DFT results

2H-SiGe, (0001)-plane biaxial strain: +3.6% by r2SCAN => atomic volume 22.7 Å3/atom
Pd2NiSi6 [Immm, No. 71] by LDA => atomic volume 14.7 Å3/atom
TaNbO5 [Cm], +2.25% shear strain between [100] and [010] by PBE => calculated VBM–CBM gap 2.19 eV
MoSSe [P-6m2, No. 187], -1.5% strain applied along the [11-20] axis by GW (G0W0 from PBE) => calculated VBM–CBM gap 1.16 eV; vs experiment: MoSSe (P3m1): optical gap = 1.68 eV (film, 1 layer, photoluminescence)
MnCo7 [P4/mmm, No. 123] by MEAM (force field) => modulus of rigidity (Hill average) 79.83 GPa, Hill-averaged Young's modulus 210.3 GPa, elastic stiffness constant C11 270.6 GPa, elastic stiffness constant C12 152.9 GPa, elastic stiffness constant C13 153.8 GPa, elastic stiffness constant C33 265.9 GPa
GeSnS2Se2, sheet by PBEsol => ⟨dNN⟩ 2.497 Å, vertical distance between the top and bottom atoms 3.109 Å, a-axis length 3.613 Å, cell parameter along the b axis 6.249 Å, mean distance between the germanium site and the 6 closest atoms 2.519 Å
Sn3GeO4 [P21, No. 4], -3% (010) biaxial strain, out-of-plane dimension fixed by rev-vdW-DF2 => ⟨dNN⟩ 2.040 Å, shortest Ge–neighbor distance in the first coordination shell 1.925 Å, maximum first-shell Ge–neighbour separation r_max 1.958 Å
Fe8CuNi3 [P-3m1, No. 164] by PBE => density of electronic states g(E) within roughly 0.4 eV on either side of the Fermi level 1.100 states/eV per atom, spin polarization P close to the Fermi level -31.36 %, max. atomic spin moment ms 2.497 μB
Al3P2As [P3m1, No. 156], fixed Ga3P2As cell by r2SCAN => ⟨dNN⟩ 2.376 Å, mean distance between the aluminum site and the 4 closest atoms 2.392 Å
Au3Zn [Pm-3m, No. 221] by PBE => K0 133 GPa
YScInAlO6 [R3, No. 146] by PBE => atomic volume 12.1 Å3/atom
V3S4 [P63/m] by PBE => density of electronic states g(E) within roughly 0.4 eV on either side of the Fermi level 0.604 states/eV per atom
AlInN2 [P4/mmm, No. 123], 3 GPa by PBE => calculated minimum direct band gap 2.283 eV; vs experiment: Al0.5In0.5N (alloy, wurtzite, P63mc): optical gap = 2.56 eV (film, sputtered on sapphire, degenerate n-type 10^20-10^21 cm-3, Burstein-Moss shifted)
cubic caesium antimonide, +2.4% [110] uniaxial strain, lateral dimensions fixed by HSE06@PBE => calculated VBM–CBM gap 1.43 eV; vs experiment: unstrained Cs3Sb (DO3, Fm-3m): band gap = 1.6 eV
RuFe3Si4 [R3, No. 146] by PET-OMat-S (machine-learned potential) => modulus of rigidity (Hill average) 117.7 GPa, Hill-averaged Young's modulus 297.4 GPa, elastic stiffness constant C11 367.2 GPa, elastic stiffness constant C12 128.0 GPa, elastic stiffness constant C13 122.5 GPa, elastic stiffness constant C33 402.4 GPa
CrFePtPd [Pmm2, No. 25], [001]–[010] shear strain: +1.12% by CHGNet 0.3.0 (machine-learned potential) => energy relative to the unstrained structure 0.178 meV atom⁻¹, shear stress τ 0.394 GPa
Co [Fm-3m], +1% uniaxial strain along [111] by LDA => magnetic moment per atom 1.49 μB per atom; vs experiment: unstrained Co (fcc, Fm-3m): saturation moment per atom = 1.7 μB (bulk phase value)
FeZnSi2O6 [C2/c, No. 15] by r2SCAN => magnetic moment per atom 0.40 μB per atom
AuAlSe2 [R3m, No. 160] by LAK => density of electronic states g(E) within roughly 0.2 eV on either side of the Fermi level 0.140 states/eV per atom
SnSi4C2Ge3 [Cm, No. 8], +2% strain applied along the [001] axis by r2SCAN => calculated VBM–CBM gap 0.00 eV
InGaZnO4 [R3m], -4.5% uniaxial strain along [0001], other dimensions held by PBEsol (remark: doubtful) => reciprocal of the direction-averaged inverse hole effective mass 1.108 m_0, energy relative to the unstrained structure 21.03 meV atom⁻¹
In2AlAs3 [Pm, No. 6], -2.4% strain applied along the [100] axis by MACE-MPA-0 (machine-learned potential) => atomic volume 27.1 Å3/atom
RuB2 [Pmmn], -1.6% uniaxial strain along [100] by PBEsol => a-axis length 2.804 Å, cell parameter along the b axis 4.650 Å, cell length c 4.031 Å, theoretical density 7.753 g/cm³, ⟨dNN⟩ 1.923 Å, shortest B–neighbor distance in the first coordination shell 1.805 Å; vs experiment: RuB2 (orthorhombic layered, puckered boron honeycomb, Pmmn): a = 4.645, b = 2.865, c = 4.046 Å (powder x-ray diffraction, on the paper's own axes); unstrained RuB2 (Pmmn): density = 7.567 g/cm³ (X-ray)
TiNiSi [F-43m], -0.8% uniaxial strain along [111] by PBE => calculated minimum direct band gap 1.233 eV